First-principles data

Calculations on Sr₂CuRuO₆ (#12) with r2SCAN yield an E_form of -1.90 eV atom⁻¹.
With r2SCAN, we obtain for TlBrO₄ (#62) an E_form of -0.03 eV atom⁻¹.
Calculations on Sr2Au7Ga2 (C2/m) with r2SCAN yield an E_form of -0.49 eV atom⁻¹.
With r2SCAN, we obtain for Ni₅Pt₆Ga (#71) an E_form of -0.24 eV atom⁻¹.
Calculations on K₂EuNb₆Cl₁₈ (#148) with r2SCAN yield an E_form of -1.81 eV atom⁻¹.
With r2SCAN, we obtain for Sr2MgAl2 (Immm) an E_form of -0.16 eV atom⁻¹.
Calculations on Rb₂BrF₇ (#15) with r2SCAN yield an E_form of -1.79 eV atom⁻¹.
With r²SCAN+rVV10, we obtain for C₄H₆N₄O₈ (#2) an E_form of -0.19 eV atom⁻¹.
Calculations on K₂NaAsO₄ (#11) with r2SCAN yield an E_form of -1.89 eV atom⁻¹.
Calculations on Ti5Ge2As2 (Cmce) with r2SCAN yield an E_form of -0.91 eV atom⁻¹.
Measurements on NaIO3 (Pnma) find a formation enthalpy of -481.8 kJ/mol (298.15 K, National Bureau of Standards evaluation of thermochemical measurements). With r2SCAN, we obtain for NaIO3 (P63) an E_form of -0.93 eV atom⁻¹.
With r2SCAN, we obtain for Yb₃CoSn₆ (#63) an E_form of -0.49 eV atom⁻¹.
Calculations on ordered NaBr₀.₈Cl₀.₂ (#71) with r²SCAN+rVV10 yield an E_form of -1.86 eV atom⁻¹.
With r2SCAN, we obtain for NbCuGa (#139) an E_form of -0.26 eV atom⁻¹.
With r²SCAN+U, we obtain for Ba₂UNpO₆ (#2) an E_form of -3.48 eV atom⁻¹.
With r2SCAN, we obtain for TiFeRhGa (#216) an E_form of -0.60 eV atom⁻¹.
Calculations on Li₂CuCo(PO₄)₂ (#11) with r²SCAN+U yield an E_form of -2.18 eV atom⁻¹.
When BaSiF6 (R-3m) is measured, the formation enthalpy is -2894 kJ/mol (298 K). With r2SCAN, we obtain for BaSiF₆ (#166) an E_form of -3.80 eV atom⁻¹.
Calculations on YAg₆Al₄ (#187) with r2SCAN yield an E_form of -0.16 eV atom⁻¹.
With r²SCAN+rVV10, we obtain for SrLaPS (#160) an E_form of -2.09 eV atom⁻¹.
Calculations on V3CrMn4 (P4/mmm) with r2SCAN yield an E_form of -0.18 eV atom⁻¹.
With r2SCAN, we obtain for ScNi₂B₄ (#71) an E_form of -0.47 eV atom⁻¹.
With r2SCAN, we obtain for Cs₂ZnO₂ (#14) an E_form of -1.43 eV atom⁻¹.
With r²SCAN+U, we obtain for Gd₆PuO₁₂ (#148) an E_form of -3.64 eV atom⁻¹.
Calculations on K₂CuHgF₆ (#87) with r²SCAN+U yield an E_form of -2.29 eV atom⁻¹.
With r²SCAN+U, we obtain for TmMoO4 (C2/c) an E_form of -2.96 eV atom⁻¹.
Calculations on CaLuCuSe₃ (#63) with r2SCAN yield an E_form of -1.69 eV atom⁻¹.
With r2SCAN, we obtain for Sc2Mg (I4/mmm) an E_form of -0.03 eV atom⁻¹.
Calculations on SrSc₂Zn₉ (#166) with r2SCAN yield an E_form of -0.31 eV atom⁻¹.
Calculations on La3GaO (P4/mmm) with r2SCAN yield an E_form of -1.43 eV atom⁻¹.
With r2SCAN, we obtain for AcRuGeN (#129) an E_form of -0.87 eV atom⁻¹.
With r2SCAN, we obtain for V₃CrMn₂ (#123) an E_form of -0.15 eV atom⁻¹.